Computed values

PET-OMat-S (machine-learned potential) gives tetragonal LaIrSi (#129) a volume per atom of 22 Å^3/atom. As measured, LaIrSi (P213) has a volume of 21.47 Å³/atom (diffraction).

CAM-B3LYP gives tetragonal AcAgOS (#129) a volume per atom of 21 Å^3/atom.

DFT-r2SCAN gives rhombohedral TaNb5C3 (#146) a volume per atom of 14 Å^3/atom.

DFT-r2SCAN gives Lu3RhNi2 (P4/mmm) a volume per atom of 18 Å^3/atom.

PET-OMat-S (machine-learned potential) gives trigonal Ru2NiAl3 (#164) a volume per atom of 13 Å^3/atom.

DFT-PBEsol predicts that tetragonal V2Ir3 (#139) has a volume per atom of 14 Å^3/atom.

r²SCAN+SOC predicts that hexagonal Au2B (#194) has a volume per atom of 14 Å^3/atom.

PBEsol+D3 gives rhombohedral GaAlO3 (#160) (at p = 1.5 GPa) a volume per atom of 10 Å^3/atom.

DFT-r2SCAN predicts that monoclinic Ag2HgPbSTe3 (#8) has a volume per atom of 32 Å^3/atom.

AM05 predicts that cubic BaSr3Pd (#221) has a volume per atom of 42 Å^3/atom.

DFT-PBEsol gives monoclinic Mg2Pb4TeSSe4 (#12) a volume per atom of 26 Å^3/atom.

DFT-PBEsol gives orthorhombic WInO4 (#65) a volume per atom of 12 Å^3/atom.

MACE-MPA-0 (machine-learned potential) gives InAlPSb (P2221) a volume per atom of 28 Å^3/atom.

r²SCAN+D3(BJ)-ATM+SOC gives A15 Ta3Si (Pm-3n) a volume per atom of 16 Å^3/atom.

MACE-MPA-0+D3(BJ) (machine-learned potential) gives triclinic Ba2LaRuO6 (#2) (+1% (100) biaxial strain) (remark: not the ground state) a volume per atom of 16 Å^3/atom. In experiments on unstrained Ba2LaRuO6 (P-1), the volume is 15.59 Å³/atom (diffraction).

PET-OMat-S (machine-learned potential) gives Hf3ZrC2N2 (Cmmm) a volume per atom of 12 Å^3/atom.

DFT-r2SCAN predicts that CoGe2 (Fm-3m) has a volume per atom of 15 Å^3/atom.

DFT-PBEsol predicts that tetragonal GaAl2BN4 (#121) has a volume per atom of 9 Å^3/atom.

r²SCAN+D3(BJ) gives O1-nickel dioxide (#164) a volume per atom of 10 Å^3/atom.

DFT-PBEsol predicts that GaSc4N5 (I-4) has a volume per atom of 14 Å^3/atom.

DFT (LDA) gives tetragonal Cs5AuO2Se (#123) a volume per atom of 34 Å^3/atom.

PET-MAD-S 1.6 (machine-learned potential) gives trigonal Mg6Pd2Ga (#164) a volume per atom of 18 Å^3/atom.

rSCAN gives trigonal Cu2Pt3 (#164) a volume per atom of 15 Å^3/atom.

DFT-r2SCAN predicts that orthorhombic TaNb2Ti2Mo (#65) has a volume per atom of 17 Å^3/atom.